DFT results

| Crystal | Space group | System | Theory | Remark | Result | experiment |
|---|---|---|---|---|---|---|
| ZrSeTe | P1 | - | r²SCAN+D3(BJ) | - | average volume per atom 28.4 Å3/atom | - |
| CdHg<sub>4</sub>Se<sub>2</sub>Te<sub>3</sub> | C2/m | under an applied pressure of 1.5 GPa | r2SCAN | - | lattice parameter along the a axis 13.86 Å; lattice parameter b 4.138 Å; lattice parameter c 10.28 Å; calculated density 9.295 g cm⁻³; mean NN distance 2.883 Å | - |
| Nb<sub>8</sub>CuNi<sub>3</sub>Al<sub>12</sub> | R-3m | - | vdW-DF-cx | doubtful: it includes the strain energy of another functional's geometry | ΔH<sub>f</sub> -0.45 eV atom⁻¹ | - |
| Ca<sub>3</sub>Ti<sub>2</sub>O<sub>7</sub> | Cmc2<sub>1</sub> | ε<sub>biax</sub> = +1.5% in the (001) plane | rigid-ion Morse (force field) | - | total energy per atom referenced to zero strain 4.555 meV per atom; mean in-plane stress (negative in compression) 3.985 GPa | - |
| Hf3TiSe7Te | P3m1 | on the lattice of Hf3ZrSe7Te | rev-vdW-DF2 | - | DOS within ~0.4 eV of E<sub>F</sub> 0.240 states/eV per atom | - |
| Co3Pd5 | P4/mmm | -3% biaxial strain in the (001) plane | LDA | doubtful | total energy per atom referenced to zero strain 22.54 meV per atom | - |
| Mg<sub>4</sub>CuGa | I422 | - | PBEsol | - | optical reflectance for 589 nm light 82.87 %; index of refraction n for 589 nm light 1.347; 589 nm extinction coefficient 5.093; index of refraction n for 193 nm light 0.287; 193 nm extinction coefficient 1.604 | - |
| Ga2Al3AsSb4 | Cm | -1% uniaxial strain along [010] | sX-LDA | - | computed energy gap 0.80 eV | - |
| Au<sub>2</sub>CuPbSe<sub>4</sub> | I-42m | - | optB88-vdW | - | computed energy gap 0.00 eV | - |
| InGaAl4Se6 | Cm | under +1.12% shear between [010] and [001] | SCAN+rVV10 | doubtful | electron band mass 0.34 mₑ | - |
| Zr4AuIn3 | P4/mmm | - | rVV10 | - | computed energy gap 0.00 eV | - |
| FePt<sub>6</sub>Ag | P4/mmm | - | PBEsol | - | average volume per atom 14.8 Å3/atom | - |
| Hg<sub>2</sub>SO<sub>4</sub> | P2/c | ε<sub>biax</sub> = +2.4% in the (001) plane | LDA | - | computed minimum vertical band gap 2.217 eV | - |
| V<sub>5</sub>S<sub>4</sub> | I4/m | under biaxial strain of +2.4% in the (100) plane, other dimensions fixed | PBEsol | - | DOS within ~0.2 eV of E<sub>F</sub> 0.680 states/eV per atom; total energy per atom referenced to zero strain 15.11 meV per atom; mean in-plane stress (negative in compression) 7.177 GPa | - |
| Mg<sub>2</sub>Sc<sub>6</sub>O | Fm-3m | under an applied pressure of 1.5 GPa | MS-B86bl | - | average volume per atom 21.0 Å3/atom | - |
| LaLuCu2O5 | Cm | - | MACE-MPA-0 (machine-learned potential) | - | average volume per atom 13.1 Å3/atom | - |
| Cd<sub>2</sub>CoC<sub>10</sub>N<sub>4</sub>O<sub>8</sub>H<sub>14</sub>Cl<sub>4</sub> | P-1 | - | r2SCAN | - | ΔH<sub>f</sub> -0.68 eV atom⁻¹ | - |
| V2RuIrRh8 | C2/m | under +2.4% shear between [100] and [010] | r2SCAN | - | DOS within ~0.4 eV of E<sub>F</sub> 0.887 states/eV per atom; total energy per atom referenced to zero strain 5.161 meV per atom; shearing stress 5.172 GPa | - |
| ZnPbP<sub>2</sub> | Aem2 | - | PET-OMat-S (machine-learned potential) | - | ΔH<sub>f</sub> 0.01 eV atom⁻¹ | - |
| ReB<sub>3</sub> | R-3m | ε<sub>biax</sub> = -1.5% in the (0001) plane | r2SCAN | - | lattice parameter along the a axis 5.098 Å; lattice parameter c 9.532 Å; calculated density 10.15 g cm⁻³; mean NN distance 1.817 Å; shortest B–X distance (X in the first shell) 1.678 Å; distance from boron to the furthest atom in its first coordination sphere 1.742 Å | - |
| CsKTl2Pb2 | P4mm | - | PET-MAD-S 1.6 (machine-learned potential) | - | average volume per atom 39.9 Å3/atom | - |
| ScRhSnAl<sub>4</sub> | P4/mmm | - | SOGGA | - | average volume per atom 17.5 Å3/atom | - |
| CO<sub>2</sub> | P4<sub>2</sub>/mnm | - | vdW-DF2 | - | computed energy gap 6.25 eV | - |
| MgCd<sub>3</sub>Se<sub>3</sub>Te | Pmm2 | - | r2SCAN | - | DOS within ~0.2 eV of E<sub>F</sub> 0.101 states/eV per atom | - |
| Ba<sub>2</sub>ZnAsBi | P2<sub>1</sub>/m | under biaxial strain of -3% in the (010) plane, other dimensions fixed | HSE06 | - | computed minimum vertical band gap 0.749 eV; total energy per atom referenced to zero strain 13.61 meV per atom; mean in-plane stress (negative in compression) -2.059 GPa | - |
| luzonite (Cu<sub>3</sub>AsS<sub>4</sub>) | - | ε<sub>biax</sub> = -2.4% in the (100) plane | PET-OMAD-S (machine-learned potential) | - | average volume per atom 17.5 Å3/atom | unstrained Cu3AsS4 (Pmn21): volume 18.37 Å³/atom (diffraction) |
| Ta<sub>3</sub>Nb<sub>2</sub>Al<sub>6</sub> | Cmmm | - | PBEsol | - | DOS within ~0.4 eV of E<sub>F</sub> 0.539 states/eV per atom | - |
| YScNb<sub>3</sub>C<sub>4</sub> | Cm | - | HISS | - | DOS within ~0.2 eV of E<sub>F</sub> 0.240 states/eV per atom | - |
| ordered Zr<sub>0.5</sub>Ti<sub>0.5</sub>Pd | P4/mmm | ε<sub>biax</sub> = -1% in the (001) plane | SevenNet-0 (machine-learned potential) | - | total energy per atom referenced to zero strain 0.424 meV per atom; mean in-plane stress (negative in compression) -0.399 GPa | - |
| LiScPdNi | F-43m | - | RPA@r²SCAN | doubtful: it includes the strain energy of another functional's geometry | ΔH<sub>f</sub> -0.44 eV atom⁻¹ | - |
| C<sub>6</sub>H<sub>8</sub>N<sub>10</sub>O<sub>10</sub> | P-1 | under an applied pressure of 3 GPa | HSE06+BSE | - | exciton binding energy (lowest direct state) 2.267 eV; excitation energy of the lowest-lying bright excitonic state 2.548 eV | - |
| Co<sub>3</sub>Ni | R-3m | - | LDA | - | ΔH<sub>f</sub> 0.01 eV atom⁻¹ | - |